{"compound": "Cu₄CaSb₂", "space_group": "R3̄m", "method": "DFT-HSE06", "calculated band gap [eV]": 0.0}
{"compound": "Mo₂W", "space_group": "Cmme", "system": "fixed NbMo₂ cell", "method": "r2SCAN+SOC", "calculated band gap [eV]": 0.0}
{"compound": "Ga₂SeTe₂", "space_group": "R3̄m", "system": "fixed Sb₂SeTe₂ cell", "method": "HSE03", "calculated band gap [eV]": 0.0, "lab value": "unstrained Ga2SeTe2 (defect zincblende with ordered vacancy planes, F-43m): band gap = 1.22 eV (optical transmission and reflectance)"}
{"compound": "Tl2HgSiSe4", "space_group": "I-42m", "system": "+1.2% shear strain between [110] and [001]", "method": "DD-RSH-CAM", "calculated band gap [eV]": 1.6}
{"compound": "ordered Si₀.₅Sn₀.₅", "space_group": "Imm2", "system": "at 4 GPa", "method": "DFT-HSE06", "calculated band gap [eV]": 0.4}
{"compound": "AlFe₂Zr₂", "space_group": "Immm", "system": "[100] axis strained uniaxially by +1.5%", "method": "v2-sregTM", "calculated band gap [eV]": 0.0}
{"compound": "GeS2", "space_group": "I-42d", "system": "at 6 GPa", "method": "DD-r2SCANH", "calculated band gap [eV]": 3.1, "lab value": "GeS2 (amorphous, glass) at ambient pressure: optical gap = 3.2 eV (approximate)"}
{"compound": "ZnPt₂Ag", "space_group": "I4̄m2", "method": "rev-vdW-DF2", "calculated band gap [eV]": 0.0}
{"compound": "Ca₂GeSiN₄", "space_group": "I4̄", "method": "DFT-PBEsol", "calculated band gap [eV]": 3.7}
{"compound": "RbCdSbF6", "space_group": "P312", "method": "DFT-HSE06", "calculated band gap [eV]": 5.0}
{"compound": "ordered Mg₀.₅Cd₀.₅O", "space_group": "Pmmn", "method": "B3PW91", "calculated band gap [eV]": 2.8}
{"compound": "Pt₄HfYSi₂", "space_group": "P6̄m2", "system": "fixed YHfPt₄Ga₂ cell", "method": "DFT-r2SCAN", "calculated band gap [eV]": 0.0}
{"compound": "Al₂Ru", "space_group": "Fddd", "system": "(001) in-plane biaxial strain of -1%", "method": "DFT-HSE06", "calculated band gap [eV]": 0.5, "lab value": "unstrained Al2Ru (Fddd): band gap = 0.3 eV (polycrystal, 95% dense, Arrhenius fit of resistivity above 500 K)"}
{"compound": "HfMgSiO₅", "space_group": "Cc", "system": "at 12 GPa", "method": "optB88-vdW", "calculated band gap [eV]": 4.7}
{"compound": "HgSn2Se2Te", "space_group": "P3m1", "method": "DFT-HSE06", "calculated band gap [eV]": 0.0}
{"compound": "CdGa4Bi4Se", "space_group": "R3m", "system": "on the lattice of CdGa4Sb4Se", "method": "DFT-r2SCAN", "calculated band gap [eV]": 0.0}
{"compound": "HfMoSn", "space_group": "I4/mmm", "method": "DFT-HSE06", "calculated band gap [eV]": 0.0}
{"compound": "TaHf₃N₄", "space_group": "P4/mmm", "method": "DFT-HSE06", "calculated band gap [eV]": 0.0}
{"compound": "SnY₂CaO₆", "space_group": "R3", "method": "DFT-HSE06", "calculated band gap [eV]": 5.3}
{"compound": "Zn₂CuPd", "space_group": "Fm3̄m", "method": "DFT-PBEsol", "calculated band gap [eV]": 0.0}
{"compound": "SnNiAu₂", "space_group": "P4/mmm", "method": "DFT-PBEsol", "calculated band gap [eV]": 0.0}
{"compound": "fluorite-type Sn₂Pt", "system": "(110) in-plane biaxial strain of +1.2%", "method": "DFT-HSE06", "calculated band gap [eV]": 0.0}
{"compound": "ordered Hg₀.₅Zn₀.₅Te", "space_group": "R3m", "method": "DFT-r2SCAN", "calculated band gap [eV]": 0.4}
{"compound": "InCsBr₃", "space_group": "Imm2", "method": "MS0", "calculated band gap [eV]": 3.1}